DFT results

- CuLi4NBrCl [Imm2]: DFT (PBEsol) theoretical smallest direct gap 1.083 eV
- GeSe2 (germanium diselenide) [P6_3mc], -4.5% biaxial strain in the (0001) plane: r2SCAN+rVV10 density of states within about 0.2 eV of the Fermi level 0.232 states/eV per atom, energy relative to the unstrained cell 54.97 meV/atom, mean in-plane stress, positive in tension -9.207 GPa
- Co2ScYMg [I-4m2]: PBEsol+DMFT largest lasting moment of a d shell in the paramagnet 0.243 μB, largest instantaneous moment of a d shell 1.408 μB, mass enhancement of the quasiparticles 1.260
- Zr2HfS4Se2 [P-3m1]: HSE06+SOC theoretical smallest direct gap 1.904 eV
- AlScN2 [P3m1], -2.4% biaxial strain in the (0001) plane, other dimensions held: MS0 theoretical band gap 3.35 eV
- Co2LaB2 [I4/mmm], -3% biaxial strain in the (001) plane, other dimensions held: HSE06 hybrid DFT theoretical band gap 0.00 eV [experimental value: unstrained Co2LaB2 (I4/mmm): band gap = 0 eV (metallic, no gap)]
- Ir3FeRb2As4 [C222]: r2SCAN meta-GGA volume 22.3 Å³ per atom
- cesium silver bismuth chloride double perovskite [Fm-3m]: r2SCAN meta-GGA mean electron effective mass 0.38 electron masses
- Cs4HFBr2 [P2/m]: SevenNet-0 (machine-learned potential) elastic Debye temperature 131.1 K
- Zn2MgS3 [P3m1]: CAM-B3LYP theoretical band gap 6.26 eV
- Cs2GeCl5Br [I4mm]: HSE06 hybrid DFT volume 33.1 Å³ per atom
- AgBaSi [P6_3/mmc]: DFT (PBEsol) resistivity at 300 K 34.6 μΩ cm